{"compound": "TiW₃Se₅Te₃", "space_group": "Pm", "method": "PBE+D3(BJ)", "volume per atom [Å³ per atom]": 22}
{"compound": "SnSiO4", "space_group": "Pmmm", "system": "at 5 GPa", "method": "MACE-MPA-0 (machine-learned potential)", "volume per atom [Å³ per atom]": 10}
{"compound": "La2YLuO6", "space_group": "Pm", "system": "+3% uniaxial strain along [100]", "method": "DFT (PBE)", "volume per atom [Å³ per atom]": 15}
{"compound": "In₃Ga₂P₃As₂", "space_group": "Imm2", "method": "PET-MAD-S 1.6 (machine-learned potential)", "volume per atom [Å³ per atom]": 24}
{"compound": "Al₅GaP₆", "space_group": "Cm", "method": "SevenNet-0 (machine-learned potential)", "volume per atom [Å³ per atom]": 21}
{"compound": "hexagonal iron monoselenide", "space_group": "P6₃/mmc", "system": "ε_biax = -1.5% in the (0001) plane", "method": "DFT (PBE)", "volume per atom [Å³ per atom]": 16, "observed": "unstrained FeSe (P63/mmc): volume 17.06 Å³/atom (diffraction)"}
{"compound": "InCuPCl", "space_group": "P-6m2", "method": "DFT (PBE)", "volume per atom [Å³ per atom]": 24}
{"compound": "Pb₂SeCTe₅", "space_group": "P3m1", "method": "optB88-vdW", "volume per atom [Å³ per atom]": 31}
{"compound": "Ge₄SSe₃", "space_group": "P4/mmm", "method": "vdW-DF", "volume per atom [Å³ per atom]": 25}
{"compound": "Ag₇Li", "space_group": "Fm-3m", "method": "PBE+rVV10L", "volume per atom [Å³ per atom]": 17}
{"compound": "beta-Mn2V2O7", "space_group": "C2/m", "method": "DFT (PBEsol)", "volume per atom [Å³ per atom]": 12, "observed": "volume 12.85 Å³/atom (diffraction)"}
{"compound": "ZrTa₅C₃Si₃", "space_group": "Cm", "method": "SevenNet-0 (machine-learned potential)", "volume per atom [Å³ per atom]": 14}
{"compound": "In₄S₃Te₃", "space_group": "C2/m", "method": "PBE+D3(BJ)", "volume per atom [Å³ per atom]": 26}
{"compound": "Zn₂Hg₂SeTe₃", "space_group": "Pm", "system": "ε_biax = +2% in the (001) plane", "method": "DFT (PBE)", "volume per atom [Å³ per atom]": 32}
{"compound": "SrIn2Ag", "space_group": "P4/mmm", "system": "+3% uniaxial strain along [100]", "method": "DFT (PBEsol)", "volume per atom [Å³ per atom]": 25}
{"compound": "Pb₃BaS₂Se₂", "space_group": "R-3m", "method": "DFT (PBEsol)", "volume per atom [Å³ per atom]": 29}
{"compound": "Ag₂MnLi₂Ge₃", "space_group": "Pn-3m", "method": "DFT (PBE)", "volume per atom [Å³ per atom]": 17}
{"compound": "Mo₂WN₃", "space_group": "P6₃/mmc", "method": "SevenNet-0 (machine-learned potential)", "volume per atom [Å³ per atom]": 10}
{"compound": "NbTaC₂", "space_group": "P-6m2", "method": "DFT-LDA", "volume per atom [Å³ per atom]": 13}
{"compound": "AlIn₂N₃", "space_group": "P-3m1", "system": "uniaxial [11-20] strain of +1.2%", "method": "MACE-MPA-0 (machine-learned potential)", "volume per atom [Å³ per atom]": 12}
{"compound": "Rh₄Eu₂BaGe₁₆", "space_group": "I4/mmm", "method": "PBE+U", "volume per atom [Å³ per atom]": 21}
{"compound": "PbGe₇", "space_group": "P3m1", "method": "DFT (PBEsol)", "volume per atom [Å³ per atom]": 25}
{"compound": "AlCu₃Pt", "space_group": "R3m", "method": "EAM (force field)", "volume per atom [Å³ per atom]": 13}
{"compound": "SnReS4", "space_group": "P-6m2", "system": "at 1 GPa", "method": "rVV10", "volume per atom [Å³ per atom]": 20}
{"compound": "PbTi2NbO6", "space_group": "P4/mmm", "method": "DFT (PBE)", "volume per atom [Å³ per atom]": 12}
{"compound": "NbTaLi₂S₆", "space_group": "R3", "system": "ε_biax = +1% in the (0001) plane", "method": "DFT (PBE)", "volume per atom [Å³ per atom]": 20}
{"compound": "Pb6Se3TeS2", "space_group": "P2", "method": "PET-OMat-S (machine-learned potential)", "volume per atom [Å³ per atom]": 30}
{"compound": "Pt3PdGeSi3", "space_group": "Pm", "system": "at 16 GPa", "method": "DFT (PBEsol)", "volume per atom [Å³ per atom]": 14}
{"compound": "Ag₇InO₄", "space_group": "C2/m", "method": "MACE-MPA-0 (machine-learned potential)", "volume per atom [Å³ per atom]": 19}
{"compound": "V₃Se₄", "space_group": "C2/m", "method": "PET-OMat-S (machine-learned potential)", "volume per atom [Å³ per atom]": 18, "observed": "volume 18.24 Å³/atom (diffraction)"}
{"compound": "AlB4P5", "space_group": "R3m", "method": "PET-MAD-S 1.6 (machine-learned potential)", "volume per atom [Å³ per atom]": 13}
{"compound": "Pt₂MoTa", "space_group": "Pmm2", "method": "DFT (PBEsol)", "volume per atom [Å³ per atom]": 15}